* ordered Cd0.875Zn0.125Te (#156): GGA-PBEsol bulk modulus 42 GPa
* GaGeY2 (#38): SCAN volume 23.0 Å³ per atom
* SrMgAgSn2 (F222): GGA-PBEsol volume 25.8 Å³ per atom
* Ca2HgSe4Zn (#160): PET-MAD-S 1.6 (machine-learned potential) elastic constant C44 2.95 GPa, Poisson's ratio (Hill average) 0.409
* 1T-HfSe2 (#164), -0.75% biaxial strain parallel to (0001): r2SCAN+D3(BJ) strain normal to the (0001) plane 0.325 %
* AuPO4 (C2/c): r²SCAN lowest optical phonon at the zone centre (negative if imaginary) 97.72 cm⁻¹, mean lattice thermal conductivity at 300 K 12.53 W/(m K), mean lattice thermal conductivity at 300 K with a single isotope of each element 12.54 W/(m K)
* PbSSeZn (#186): r2SCAN+rVV10 formation energy -0.68 eV per atom
* Cd4GaLa2SnZn2 (#21), at the lattice parameters of La2Au4Zn2GaSn: LAK calculated band gap 0.00 eV
* Al3BP3As (Pmm2), +0.75% biaxial strain in the (001) plane: GGA-PBEsol energy relative to the unstrained cell 0.960 meV/atom, mean in-plane stress, positive in tension 1.100 GPa
* GeMo2SiTi2 (#99): MACE-MPA-0 (machine-learned potential) (remark: doubtful: the cell is unstable against strain in DFT) elastic constant C44 88.56 GPa, Poisson's ratio (Hill average) 0.388
* SnBiO2Br (I4mm): rev-vdW-DF2 calculated band gap 1.34 eV
* B2CuHf2 (#65): r²SCAN density of states within about 0.2 eV of the Fermi level 0.353 states/eV per atom, Drude plasma energy (mean over directions) 4.576 eV, resistivity times mean free path, ρλ (mean over directions) 13.25 10⁻¹⁶ Ω m²
* hexagonal MoP, under biaxial strain of +3% in the (11-20) plane, other dimensions fixed: r²SCAN lowest optical phonon at the zone centre (negative if imaginary) 346.8 cm⁻¹
* In2GaN3 (P-3m1), at 20 GPa: PET-MAD-S 1.6 (machine-learned potential) mean lattice thermal conductivity at 300 K 15.38 W/(m K), lattice thermal conductivity across the c axis at 300 K 14.14 W/(m K), lattice thermal conductivity along the c axis at 300 K 17.84 W/(m K), mean lattice thermal conductivity at 300 K with a single isotope of each element 15.44 W/(m K)
* rutile O2Sn, +1.6% strain along the [110] axis, no transverse cell relaxation: PET-OMat-S (machine-learned potential) (remark: without LO-TO splitting) highest zone-center phonon 687 cm⁻¹; vs measured: unstrained O2Sn (rutile, P42/mnm): highest zone-centre phonon = 779.2 cm⁻¹ (powder, Raman)
* NbSe (P63/mmc): rMS-RPBEl calculated band gap 0.00 eV